First-principles data

ordered Mg0.25Cd0.25Zn0.5S (No. 156), [0001] axis strained uniaxially by -3% / PBEsol / volume per atom 21.5 A^3/atom
Co3 Fe1 (No. 187) / MACE-MPA-0 (machine-learned potential) / volume per atom 11.3 A^3/atom
ordered Mg0.5Zn0.5O (No. 166) / PET-MAD-S 1.6 (machine-learned potential) / volume per atom 9.5 A^3/atom
NiSi2 (Fm-3m) / PBEsol / volume per atom 13.0 A^3/atom; vs measured: volume 13.17 Å³/atom (diffraction)
AgInI4 (R-3m) / optB88-vdW / volume per atom 35.8 A^3/atom
Cu1 Mn1 Sb1 (No. 119), [001] axis strained uniaxially by -1% / PET-OMat-S (machine-learned potential) / volume per atom 18.9 A^3/atom
In4 N1 Sb3 (No. 215) / AM05 / volume per atom 29.5 A^3/atom
O7 Ta1 Y3 (No. 63), at 16 GPa / PBEsol / volume per atom 12.0 A^3/atom; vs measured: O7 Ta1 Y3 (C2221) at ambient pressure: volume 13.17 Å³/atom (diffraction)
Mo2 W1 (No. 69) / PET-MAD-S 1.6 (machine-learned potential) / volume per atom 15.9 A^3/atom
NaCl-type CaTe / PBEsol / volume per atom 31.1 A^3/atom; vs measured: volume 31.93 Å³/atom (diffraction)
Ag2 Ca1 Hf1 Sn4 (No. 123), [110] axis strained uniaxially by -0.5% / PET-OMat-S (machine-learned potential) / volume per atom 23.1 A^3/atom
As7 Ga5 In2 (No. 1), (100) plane strained biaxially by -2.4% / r2SCAN / volume per atom 23.5 A^3/atom
rock-salt ZrN (No. 225) / WC / volume per atom 11.8 A^3/atom; vs measured: volume 11.99 Å³/atom (diffraction)
Cl2 Mo1 Sb2 Ta1 (No. 187) / LDA / volume per atom 20.1 A^3/atom
GaNbS4 (P-6m2) / PBE+D3(BJ) / volume per atom 18.3 A^3/atom
Au2 Ni3 Sn2 (No. 12), [001] axis strained uniaxially by -1.5% / PBE / volume per atom 17.4 A^3/atom